Within DFT-PBEsol, ordered AlSe0.5S0.5 in No. 31 is found to have a computed lowest direct band-gap energy E_dir of 1.777 eV.
Mg4PBr5 in No. 189 was studied in DFT-PBE, where its conduction-band effective mass equals 0.26 m₀.
In3Te4 in No. 227 was studied in PBE+D3, where its atomic volume equals 34.5 Å³ per atom.
Ti2NbN3 in No. 164 (ε_biax = +2.4% in the (0001) plane) was studied in DFT (LDA), where its density of electronic states g(E) within roughly 0.2 eV on either side of the Fermi level equals 0.483 states/eV per atom.
TiHfCN in No. 123 was studied in DFT-PBEsol, where its density of electronic states g(E) within roughly 0.2 eV on either side of the Fermi level equals 0.290 states/eV per atom and its average band velocity magnitude at EF equals 6.756 10⁵ m/s.
K2BiSbO6 in No. 146 was studied in PBE0@PBE, where its computed band gap equals 3.56 eV.
Within SCAN, AlNbO4 in No. 115 is found to have an E_form of -2.98 eV atom⁻¹.
ordered W0.5Mo0.5S2 in No. 160 was studied in PBE+D3(BJ), where its harmonic mean of the directional hole effective masses equals 0.657 m₀.
Ti2TaMoSe8 in No. 25 (ε_biax = +2.4% in the (010) plane) was studied in rev-vdW-DF2, where its computed band gap equals 0.00 eV.
Within DFT-PBEsol, La2Si2O7 in No. 11 is found to have a computed lowest direct band-gap energy E_dir of 4.899 eV.
Within PET-OMat-S (machine-learned potential), SiGe in Cm is found to have an E_form of 0.02 eV atom⁻¹.
Within DFT-PBEsol, a sheet of MnFeF4 (remark: doubtful) is found to have a max. atomic spin moment ms of 4.155 Bohr magnetons.
ordered Cd0.5Hg0.5Te in No. 156 was studied in PET-OMat-S+D3(BJ) (machine-learned potential), where its elastic stiffness c44 equals 10.62 GPa, its Poisson's ratio (Voigt–Reuss–Hill average) equals 0.359, its longitudinal sound speed in the polycrystalline material equals 2.910 km s⁻¹, its transverse elastic wave velocity in the polycrystal equals 1.363 km s⁻¹ and its Debye temperature derived from elastic moduli equals 139.7 K.
orthorhombic YCrO3 (ε_biax = +1.5% in the (001) plane) was studied in DFT-PBEsol (remark: not the ground state), where its max. atomic spin moment ms equals 2.340 Bohr magnetons, its strain energy per atom equals 4.816 meV/atom and its direction-averaged in-plane stress σip (positive for tension) equals 4.789 GPa. Experiment gives YCrO3 (Pnma) an ordered moment of 2.45 μB (for Cr, at 12 K, by neutron diffraction, on a powder).
ZrSn3S6Te2 in Cm (+1.2% biaxial strain in the (001) plane) was studied in DFT-PBE, where its a equals 13.33 Å, its b equals 8.225 Å, its c-axis lattice parameter equals 7.292 Å, its D_calc equals 4.420 g/cm³, its nearest-neighbor distance averaged over all atoms equals 2.639 Å and its smallest first-neighbour distance of zirconium equals 2.523 Å.
PbZnTe2 in No. 166 was studied in PET-OMAD-S (machine-learned potential), where its VRH shear modulus G equals 17.81 GPa, its Hill Young's modulus EH equals 47.71 GPa, its elastic stiffness c11 equals 67.35 GPa, its elastic stiffness c12 equals 38.55 GPa, its elastic stiffness c13 equals 38.33 GPa and its elastic stiffness c33 equals 81.06 GPa.
tetragonal SrHfO3 in No. 140 (ε_biax = -2.4% in the (001) plane) was studied in DFT-PBE, where its strain perpendicular to the (001) plane equals 1.321 %.
Within MACE-MPA-0+D3(BJ) (machine-learned potential), MgGeN2 in No. 156 (remark: without LO-TO splitting) is found to have an ω_max(Γ) of 805 cm^-1.
Cd3S2Se in P3m1 (at 3 GPa) was studied in Stillinger-Weber (force field), where its VRH shear modulus G equals 39.83 GPa, its Hill Young's modulus EH equals 99.62 GPa, its elastic stiffness c11 equals 122.0 GPa, its elastic stiffness c12 equals 40.30 GPa, its elastic stiffness c13 equals 36.79 GPa and its elastic stiffness c33 equals 127.1 GPa.
TaNb3N4 in C2/m (at 5 GPa) was studied in DFT-PBEsol, where its density of electronic states g(E) within roughly 0.2 eV on either side of the Fermi level equals 0.419 states/eV per atom.
zinc-blende InP in No. 216 was studied in GW (G0W0@LDA), where its computed lowest direct band-gap energy E_dir equals 1.239 eV. As measured, it has a band gap of 1.34 eV (zinc blende, 300 K).
Within DFT-PBE, ordered Hf0.6Ti0.4N in No. 166 (uniaxially strained by -1% along [11-20]) is found to have a c-axis lattice parameter of 38.36 Å, a D_calc of 10.69 g/cm³, a nearest-neighbor distance averaged over all atoms of 2.199 Å, a smallest first-neighbour distance of titanium of 2.169 Å, a first-shell Ti bond distance (max.) of 2.199 Å and an average Poisson strain of 0.254 %.
ordered Hf0.5Zr0.5O2 in No. 166 was studied in DFT-PBE, where its computed band gap equals 3.50 eV.
Within PW91+U, NaFeSn2O6 in No. 15 (FM) is found to have a max. atomic spin moment ms of 4.090 Bohr magnetons.
ordered Ba0.5Sr0.5HfO3 in No. 123 (uniaxially strained by +1.6% along [100]) was studied in CHGNet 0.3.0+D3(BJ) (machine-learned potential), where its atomic volume equals 14.4 Å³ per atom.
Within HSE06@PBE, ordered GaP0.5As0.5 in No. 156 (uniaxially strained by +0.8% along [0001]) is found to have a computed band gap of 1.59 eV. In the lab, unstrained GaP0.5As0.5 (alloy, F-43m) shows a band gap of 2.05 eV.
Within GFN1-xTB (tight binding), NbAg7 in No. 229 is found to have an atomic volume of 18.4 Å³ per atom.
ordered Na0.5Li0.5TaO3 in No. 65 was studied in MACE-MPA-0 (machine-learned potential), where its VRH shear modulus G equals 104.0 GPa, its Hill Young's modulus EH equals 251.4 GPa, its Poisson's ratio (Voigt–Reuss–Hill average) equals 0.209, its longitudinal sound speed in the polycrystalline material equals 6.463 km s⁻¹, its transverse elastic wave velocity in the polycrystal equals 3.919 km s⁻¹ and its Debye temperature derived from elastic moduli equals 563.7 K.
Ti2GeO6 in C222 (+1.2% uniaxial strain along [100]) was studied in DFT-PBEsol, where its strain energy per atom equals 0.382 meV/atom and its uniaxial normal stress (compression negative) equals 0.626 GPa.
RuPtPdNi in No. 47 was studied in DFT-PBEsol (remark: without LO-TO splitting), where its ω_max(Γ) equals 243 cm^-1.
Hf2S2SeTe in Pm (-1.5% uniaxial strain along [010]) was studied in PBE+D3(BJ), where its first-shell Te bond distance (max.) equals 2.939 Å and its average Poisson strain equals 0.464 %.
Within DFT-PBE, PbSnSe2 in Pmm2 (on the lattice of PbSnS2) is found to have a nearest-neighbor distance averaged over all atoms of 2.964 Å and a mean Se-site bond distance (CN = 6) of 2.978 Å.